Simulation summary

LiRhSc2 (space group Fm-3m) | r2SCAN meta-GGA | ρ_calc: 4.734 g/cm^3 | mean distance to the closest neighbouring atom: 2.834 Å | cell length a: 6.544 Å | mean Sc-site bond distance (CN = 8): 2.834 Å
WTeO6 (space group Pmma) | DFT (PBEsol) | ρ_calc: 6.219 g/cm^3 | mean distance to the closest neighbouring atom: 1.894 Å | cell length a: 5.358 Å | cell length b: 3.791 Å | c: 10.71 Å | mean Te-site bond distance (CN = 6): 1.896 Å
WMo3N4 (space group P-3m1) | DFT-LDA | ρ_calc: 11.29 g/cm^3 | mean distance to the closest neighbouring atom: 2.131 Å | cell length a: 2.820 Å | c: 22.53 Å
wurtzite magnesium oxide (space group P63mc) | r2SCAN meta-GGA | ρ_calc: 2.851 g/cm^3 | mean distance to the closest neighbouring atom: 1.968 Å | cell length a: 3.284 Å | c: 5.026 Å | minimum nearest-neighbour distance for Mg: 1.968 Å [measured: MgO (periclase, Fm-3m): density 3.6 g/cm³ (298 K)]
B2 TiCo (space group Pm-3m) | DFT (PBE) | ρ_calc: 6.671 g/cm^3 | mean distance to the closest neighbouring atom: 2.585 Å | cell length a: 2.985 Å | mean Co-site bond distance (CN = 8): 2.585 Å [measured: a = 2.994 Å (bcc, 298 K)]
Ag2CdPb (space group Fm-3m) | DFT (PBEsol) | ρ_calc: 10.71 g/cm^3 | mean distance to the closest neighbouring atom: 2.998 Å | cell length a: 6.925 Å | mean Ag-site bond distance (CN = 8): 2.998 Å
Pb3SnS4 (space group P4/mmm) | DFT (PBEsol) | ρ_calc: 7.144 g/cm^3 | mean distance to the closest neighbouring atom: 2.913 Å | cell length a: 4.143 Å | c: 11.76 Å | mean S-site bond distance (CN = 6): 2.933 Å
K2AgFeF6 (space group Fm-3m) | DFT (PBEsol) | ρ_calc: 3.763 g/cm^3 | mean distance to the closest neighbouring atom: 2.204 Å | cell length a: 8.565 Å | mean Fe-site bond distance (CN = 6): 1.948 Å
MgCdZn3S5 (space group R3m) | DFT (PBE) | ρ_calc: 3.752 g/cm^3 | mean distance to the closest neighbouring atom: 2.389 Å | cell length a: 3.944 Å | c: 48.62 Å | mean S-site bond distance (CN = 4): 2.422 Å
Ta5P6 (space group P63/mcm) | DFT (PBEsol) | ρ_calc: 10.07 g/cm^3 | mean distance to the closest neighbouring atom: 2.487 Å | cell length a: 5.980 Å | c: 11.62 Å | mean P-site bond distance (CN = 6): 2.600 Å
Hf2NbSiO8 (space group Cmm2) | DFT (PBE) | ρ_calc: 7.445 g/cm^3 | mean distance to the closest neighbouring atom: 1.926 Å | cell length a: 6.598 Å | cell length b: 6.678 Å | c: 6.135 Å | mean Nb-site bond distance (CN = 6): 2.051 Å
scandium nitride (ScN) (space group P63/mmc) | DFT (PBE) | ρ_calc: 4.110 g/cm^3 | mean distance to the closest neighbouring atom: 2.286 Å | cell length a: 3.155 Å | c: 5.527 Å | minimum nearest-neighbour distance for Sc: 2.286 Å [measured: ScN (Fm-3m): density 4.2 g/cm³]
SrPbZrOsO6 (space group I-4) | DFT (PBEsol) | ρ_calc: 8.530 g/cm^3 | mean distance to the closest neighbouring atom: 2.127 Å | cell length a: 5.674 Å | c: 8.130 Å | mean Os-site bond distance (CN = 6): 1.989 Å
zinc arsenide (Zn3As2) (space group P42/nmc) | r2SCAN meta-GGA | ρ_calc: 5.663 g/cm^3 | mean distance to the closest neighbouring atom: 2.441 Å | cell length a: 8.322 Å | c: 11.72 Å | first-shell ⟨d⟩ at the As site: 2.499 Å [measured: density 5.578 g/cm³ (D5_9, tetragonal), a = 8.33, c = 11.78 Å]
Cu4In3AlO8 (space group P2/m) | DFT (PBEsol) | ρ_calc: 6.151 g/cm^3 | mean distance to the closest neighbouring atom: 1.899 Å | cell length a: 5.562 Å | cell length b: 3.182 Å | c: 11.50 Å | conventional unit-cell parameter β: 90.41 degrees
Ga2AlN3 (space group Immm) | r2SCAN meta-GGA | ρ_calc: 6.386 g/cm^3 | mean distance to the closest neighbouring atom: 2.064 Å | cell length a: 2.945 Å | cell length b: 4.164 Å | c: 8.841 Å | mean Ga-site bond distance (CN = 6): 2.096 Å
FeCoSi4 (space group Fd-3m) | DFT (PBE) | ρ_calc: 4.861 g/cm^3 | mean distance to the closest neighbouring atom: 2.327 Å | cell length a: 10.75 Å
cobalt monosilicide (CoSi) (space group Pmmn) | DFT (PBE) | ρ_calc: 6.429 g/cm^3 | mean distance to the closest neighbouring atom: 2.345 Å | cell length a: 2.756 Å | cell length b: 3.404 Å | c: 4.791 Å | mean Co-site bond distance (CN = 10): 2.499 Å [measured: CoSi (P213): density 6.58 g/cm³]
Ge2ZrSiO6 (space group P4/mmm) | r2SCAN meta-GGA | ρ_calc: 5.095 g/cm^3 | mean distance to the closest neighbouring atom: 1.996 Å | cell length a: 3.962 Å | c: 7.488 Å | mean Si-site bond distance (CN = 6): 1.867 Å
CoAg2Al (space group R-3m) | DFT (PBEsol) | ρ_calc: 8.429 g/cm^3 | mean distance to the closest neighbouring atom: 2.723 Å | cell length a: 2.775 Å | c: 26.72 Å | mean Ag-site bond distance (CN = 12): 2.760 Å
In3Li5O4 (space group C2/m) | DFT (PBE) | ρ_calc: 4.331 g/cm^3 | mean distance to the closest neighbouring atom: 2.021 Å | cell length a: 9.545 Å | cell length b: 6.577 Å | c: 6.156 Å | conventional unit-cell parameter β: 118.5 degrees
spinel CoFe2O4 (space group Fd-3m) | r2SCAN meta-GGA | ρ_calc: 5.308 g/cm^3 | mean distance to the closest neighbouring atom: 1.957 Å | cell length a: 8.374 Å | mean Fe-site bond distance (CN = 6): 2.030 Å [measured: density 5.3 g/cm³ (given as specific gravity), a = 8.355 Å (spinel)]
B4SbAs2P (space group P-42m) | DFT (PBE) | ρ_calc: 4.980 g/cm^3 | mean distance to the closest neighbouring atom: 2.064 Å | cell length a: 4.873 Å | c: 4.856 Å | mean B-site bond distance (CN = 4): 2.110 Å
delta-Ni2Al3 | r2SCAN meta-GGA | ρ_calc: 4.882 g/cm^3 | mean distance to the closest neighbouring atom: 2.421 Å | cell length a: 3.999 Å | c: 4.872 Å | mean Ni-site bond distance (CN = 11): 2.528 Å [measured: density 4.9 g/cm³, a = 4.036, c = 4.9 Å]